compound	symmetry	theory	result	experiment
Lu2WO6	No. 13	DFT (r2SCAN)	ε_elec from r2SCAN 4.62	-
Ca2Mn5O8	No. 139	r²SCAN+U	formation energy from the elements -2.3 eV/atom	-
CoP2 (cobalt diphosphide)	No. 14	hybrid DFT (HSE06)	calculated energy band gap 0.8 eV	band gap = 0.34 eV (powder, temperature dependence of resistivity)
CsAuBrCl2	No. 139	r²SCAN+rVV10	volume 31 Å³/atom	-